HSE06 hybrid DFT predicts that CdYCsTe3 (space group R3m, rhombohedral) has a calculated band gap of 2.08 eV.

DFT (PBE) predicts that Ir11Er3B4 (space group P6/mmm, hexagonal) has a formation energy of -0.56 eV per atom.

HSEsol predicts that Tl2CdF4 (space group I4/mmm) has a calculated E_g (direct) of 4.32 eV, a volumetric mass density of 7.82 g/cm^3 and an energy above the lowest-energy combination of other phases of 18 meV atom⁻¹.

r2SCAN+rVV10 predicts that FeOF (iron oxyfluoride) (space group P31m, trigonal) has an average volume per atom of 10.6 Å3/atom.

r2SCAN+U gives Fe3O4 (iron(II,III) oxide) (space group P2_1/m, monoclinic) a calculated E_g (direct) of 0.80 eV.

r2SCAN+D4 gives Bi3Ir5Zr5Sb2 (space group Imm2, orthorhombic) a volumetric mass density of 11.70 g/cm^3 and an energy above the lowest-energy combination of other phases of 0 meV atom⁻¹.

HSE06 hybrid DFT gives TiNaCsS3 (space group Cmcm, orthorhombic) a calculated E_g (direct) of 2.35 eV.

DFT (PBE) predicts that Lu2Mo3O12 (lutetium molybdate) (space group R32, rhombohedral) has a volumetric mass density of 3.80 g/cm^3, an energy above the lowest-energy combination of other phases of 24 meV atom⁻¹ and a cohesion energy of 6.35 eV per atom.

r2SCAN meta-GGA predicts that Li2ReO3 (space group R-3c) has a formation energy of -1.85 eV per atom.

r2SCAN meta-GGA predicts that MgMnRhSn (space group I-4m2) has a volumetric mass density of 7.53 g/cm^3, a cohesion energy of 3.77 eV per atom and a Fermi-level density of states of 0.241 per eV per atom.

In the lab, MnO2 (P42/mnm) shows an ordered moment of 2.34 μB (for Mn). r2SCAN+U predicts that 1T-MnO2 (space group P-3m1) has a largest atom-resolved magnetic moment of 2.71 μB, a saturation magnetization of 1.05 T and an E(lowest non-FM order) − E(FM) of 1 meV per magnetic atom.

HSE06 hybrid DFT gives Cs2AuI (space group R-3m) a net magnetization of 0.00 μB/atom.

r2SCAN meta-GGA predicts that MgPd2Al (space group Fm-3m) has a volumetric mass density of 7.41 g/cm^3, an energy above the lowest-energy combination of other phases of -2 meV atom⁻¹ and a Fermi-level density of states of 0.35 per eV per atom.

r2SCAN+rVV10 predicts that Sb2Te2S (space group R-3m, rhombohedral) has a net magnetization of 0.00 μB/atom.

PBEsol+DMFT at 600 K with a fixed double counting, paramagnetic gives Nb2Mn4Si5 (space group Ibam) (double counting: fixed, kelvin: 600) a paramagnetic DMFT band gap of 0.0 eV, a DMFT mass renormalization of 2.3, a DMFT-calculated electronic heat capacity coefficient per f.u. of 79.7 mJ/(mol K²), a DMFT long-time local moment along one axis in the paramagnetic state, maximum over sites of 1.3 μB and a maximum root-mean-square z component of the instantaneous local moment in DMFT of 2.31 μB.

r2SCAN meta-GGA predicts that Mo3Sr2K2O12 (space group P1, triclinic) has a G of 13.7 GPa and a Young's modulus (Y) of 35 GPa.

r2SCAN meta-GGA gives WFe4Al3 (space group Im-3m) (remark: the magnetic order is undecided) a net magnetization of 0.10 μB/atom.

r2SCAN meta-GGA predicts that SrVMnB6 (space group Imm2) has a net magnetization of 0.00 μB/atom.

r2SCAN+U predicts that Ga2FeO4 (space group P2_1/m, monoclinic) has an average volume per atom of 13.1 Å3/atom.

r2SCAN meta-GGA predicts that Be2Cr (space group Fd-3m, cubic) has an average volume per atom of 9.5 Å3/atom.

r2SCAN meta-GGA gives AlTlLi2O4 (space group I-42m, tetragonal) an average volume per atom of 11.5 Å3/atom.

r2SCAN meta-GGA predicts that AgAsO3 (space group R-3) has a Debye sound velocity of 2.21 km/s, a maximum sound velocity over all directions of 6.34 km/s, a slowest speed of sound in any crystal direction of 1.07 km/s, a polycrystalline acoustic impedance of 33.1 MRayl and a κ_min (Cahill, 300 K) of 0.91 W/m·K.

r2SCAN+U gives PdMnTl2Cl6 (space group R32, rhombohedral) an average volume per atom of 24.7 Å3/atom.

HSE06 hybrid DFT gives ScSO4Cl (space group C2/c, monoclinic) a calculated band gap of 5.89 eV.

r2SCAN meta-GGA gives Au4Th3 (space group R-3, rhombohedral) a net magnetization of 0.00 μB/atom.

r2SCAN meta-GGA gives CsMgBr3 (cesium magnesium bromide) (space group P6_3/mmc, hexagonal) an average volume per atom of 33.3 Å3/atom.

r2SCAN meta-GGA predicts that AlPtLi2 (space group F-43m, cubic) has a compression modulus of 92 GPa.

r2SCAN meta-GGA gives As3P (space group R3, rhombohedral) a calculated band gap of 1.18 eV.

r2SCAN+rVV10 gives NbAu3Te4 (space group P-3m1, trigonal) a formation energy of -0.10 eV per atom.

r2SCAN+U gives Mg2FeO3 (space group C2/m) (remark: the magnetic order is undecided) a net magnetization of 0.67 μB/atom.

r2SCAN+rVV10 gives Mn3Cs2Te4 (space group C222, orthorhombic) a volumetric mass density of 5.03 g/cm^3, an energy above the lowest-energy combination of other phases of 6 meV atom⁻¹ and a cohesion energy of 3.39 eV per atom.

r2SCAN meta-GGA gives CoY5B (space group P4/nmm, tetragonal) a formation energy of -0.13 eV per atom.